Calculated properties

GaAlN2 [P3m1], +2% uniaxial strain along [11-20]
functional: PET-MAD-S 1.6 (machine-learned potential)
volume: 11.0 Å³ per atom

ordered Sn₀.₅Si₀.₅O₂ [P2₁/c, #14], +2.4% isotropic strain within the (001) plane
functional: DFT (PBEsol)
volume: 10.2 Å³ per atom

ZrNbHf2Si4 [Pmmm]
functional: PET-OMat-S (machine-learned potential)
volume: 17.4 Å³ per atom

Al2O3 [R3m], +2.4% uniaxial strain along [0001]
functional: rigid-ion Morse (force field)
volume: 8.9 Å³ per atom
lab value: unstrained Al2O3 (R-3c): volume 8.47 Å³/atom (diffraction)

AlB4N3Sb2 [Cm]
functional: rev-vdW-DF2
volume: 14.7 Å³ per atom

Na₂PtC₂ [P-3m1, #164]
functional: DFT-LDA
volume: 17.2 Å³ per atom

Rb₂PbSnBr₆ [P4/mmm, #123]
functional: DFT (PBE)
volume: 41.9 Å³ per atom

B2NAs [P-3m1]
functional: rev-vdW-DF2
volume: 9.7 Å³ per atom

Li₂TaNbO₆ [R-3, #148], -2% isotropic strain within the (10-10) plane
functional: MACE-MPA-0 (machine-learned potential)
volume: 10.7 Å³ per atom

GeSi9 [R3m], -0.8% uniaxial strain along [0001]
functional: DFT (PBEsol)
volume: 20.2 Å³ per atom

Co3Ni4Cu3 [P3m1], -3% biaxial strain in the (0001) plane
functional: PET-OMat-S (machine-learned potential)
volume: 10.6 Å³ per atom

SiGe [R-3m], -0.75% biaxial strain in the (0001) plane
functional: GFN1-xTB (tight binding)
volume: 22.8 Å³ per atom